Calculated properties

- Cd₂Zn₃S₃Se₂ (space group R3m): HISS+SOC average volume per atom 22.9 Å3/atom
- HfGe₄SiN₈ (space group R3m): r2SCAN average volume per atom 10.3 Å3/atom
- InGa₃TeSe₃ (space group Cm): LDA average volume per atom 26.0 Å3/atom
- zinc sulfide (ZnS) (space group P4₂/mnm): PBEsol average volume per atom 20.2 Å3/atom [expt.: ZnS (10-layer polytype, P63mc): volume = 19.76 Å³/atom (diffraction)]
- barium zinc silver nitride (Ba₂ZnAgN) (space group P4/mmm): PBEsol average volume per atom 24.9 Å3/atom
- iron copper phosphide (FeCuP) (space group P4/nmm): rev-vdW-DF2 average volume per atom 12.0 Å3/atom
- AgCu₂PS₄ (space group Pmn2₁): r2SCAN average volume per atom 18.5 Å3/atom
- ordered Cs₀.₇₅Rb₁.₂₅Te (space group Pm): PET-OMat-S+D3(BJ) (machine-learned potential) average volume per atom 47.4 Å3/atom
- W3Fe5 (space group P4/mmm), at 1.5 GPa: EAM (force field) average volume per atom 12.9 Å3/atom
- SrCa₂SSe₂ (space group Immm), -2.4% equibiaxial strain in (001): PET-MAD-S 1.6 (machine-learned potential) average volume per atom 25.8 Å3/atom
- La-Ta-Nb-Au compound La₂TaNb₃Au₄ (space group C222): PBEsol average volume per atom 21.2 Å3/atom
- TiAuIn2 (space group P4/mmm): SOGGA11 average volume per atom 20.0 Å3/atom
- CsRbAu2O4 (space group Amm2), at 3 GPa: SevenNet-0 (machine-learned potential) average volume per atom 21.6 Å3/atom
- CsK2Ag3Sb2 (space group R-3m): r2SCAN average volume per atom 32.8 Å3/atom
- Cu₂Ga₂Se₂TeS (space group C2): HSE06 average volume per atom 22.6 Å3/atom
- Cu₃PS₄ (space group P-43m): HSE06 average volume per atom 17.6 Å3/atom [expt.: Cu3PS4 (Pmn21): volume = 17.52 Å³/atom (diffraction)]
- Sn₄Zn₂S₃Se₃ (space group P3m1): AM05+U average volume per atom 30.4 Å3/atom
- Cr-Pt-Pd compound CrPt₂Pd (space group P4/mmm): HSE03 average volume per atom 14.9 Å3/atom
- Sc-Ag-Ga compound Sc₂AgGa₃ (space group P3m1): SOGGA average volume per atom 17.7 Å3/atom
- ordered HgSe₀.₇₅S₀.₂₅ (space group Amm2), -3% uniaxial strain parallel to [010]: PBEsol average volume per atom 29.1 Å3/atom
- palladium germanide (Pd₂Ge) (space group P4/nmm): HISS average volume per atom 15.2 Å3/atom
- Ti-Au compound TiAu (space group P4/mmm): PBEsol+SOC average volume per atom 16.1 Å3/atom [expt.: TiAu (Pm-3m): volume = 17.23 Å³/atom (diffraction)]
- Ta-Nb compound Ta₂Nb₇ (space group C2/m): PBEsol average volume per atom 17.6 Å3/atom
- M'-type YTaO₄, +1% equibiaxial strain in (100): PBEsol average volume per atom 12.2 Å3/atom [expt.: unstrained YTaO4 (P2/c): volume = 12.21 Å³/atom (diffraction)]
- strontium gold platinum silicide (SrAuPtSi₂) (space group I-4m2): PBEsol average volume per atom 18.7 Å3/atom
- magnesium mercury zinc sulfide (MgHg₂Zn₃S₆) (space group P3m1): HSE06 average volume per atom 22.3 Å3/atom
- sphalerite ZnSe: PET-OMat-S (machine-learned potential) average volume per atom 23.6 Å3/atom [expt.: volume = 22.55 Å³/atom (diffraction)]
- Hf-Pt-Al compound Hf₆PtAl₂ (space group P-62m), under 2 GPa pressure: PET-MAD-S 1.6 (machine-learned potential) average volume per atom 19.8 Å3/atom
- WO2Cl2 (space group Pmc21): r2SCAN+rVV10 average volume per atom 23.5 Å3/atom
- calcium titanium oxide (CaTiO₃) (space group R-3): r2SCAN average volume per atom 12.1 Å3/atom [expt.: CaTiO3 (Pnma): volume = 11.17 Å³/atom (298 K, diffraction)]
- W-Pt compound WPt₄ (space group I4/m): HSE06 average volume per atom 15.1 Å3/atom
- indium tin telluride (In₂SnTe₅) (space group P1): PBEsol average volume per atom 37.5 Å3/atom